CaPb₂O₃ [No. 62] was studied in r2SCAN meta-GGA, where its crystal density equals 7.09 g/cm3, its energy above the convex hull of competing phases equals 67 meV atom⁻¹ and its cohesive energy per atom equals 4.53 eV per atom. Within r2SCAN meta-GGA, the (1 1 1) Pd₂Te surface [No. 36] is found to have a surface energy γ of 0.4 J/m2. Rb₆OBr₄ [No. 167] was studied in r2SCAN+rVV10, where its V/N equals 36 A^3/atom. Measurements on it find a volume of 36.95 Å³/atom (diffraction). Within r2SCAN+rVV10, ZnAu₂F₈ [No. 14] is found to have a B_0 of 35 GPa. Within DFT (PBEsol), Mg₂HfIr₅B₂ [No. 127] is found to have a V/N of 14 A^3/atom. the (1 0 0) Eu₂Zn₂As₃ surface [No. 12] was studied in r2SCAN+rVV10, where its surface energy γ equals 0.7 J/m2. Within r2SCAN meta-GGA, DyIr₆B₄ [No. 47] is found to have a B_0 of 234 GPa. Within r2SCAN meta-GGA, SrCo₂Ge₂ [No. 139] is found to have a crystal density of 6.50 g/cm3, an energy above the convex hull of competing phases of -19 meV atom⁻¹, a cohesive energy per atom of 4.16 eV per atom and a density of states at the Fermi energy of 0.29 per eV per atom. A neutral O vacancy in Ni3(BO3)2 [Pnnm] was studied in r2SCAN+U, where its total magnetic moment change ΔM upon vacancy formation equals 2 μB. the (0 1 0) NbBrCl₄ surface [No. 2] was studied in r2SCAN+rVV10, where its surface energy γ equals 0.1 J/m2. A neutral N vacancy in Li2SnN2 [I-42d] (N-rich) was studied in r2SCAN meta-GGA, where its defect formation energy equals 2.0 eV. Within rVV10, β-GaS is found to have a weighted surface energy of the Wulff shape of 0.36 J/m2, a fractional area of the dominant set of symmetry-equivalent faces on the Wulff polyhedron of 57 %, a flatness of the equilibrium crystal shape of 4.65, an elongation of the Wulff shape of 1, an equilibrium crystal shape (ECS) sphericity Ψ of 0.65 and a 5 nm particle formation energy of -0.579 eV per atom.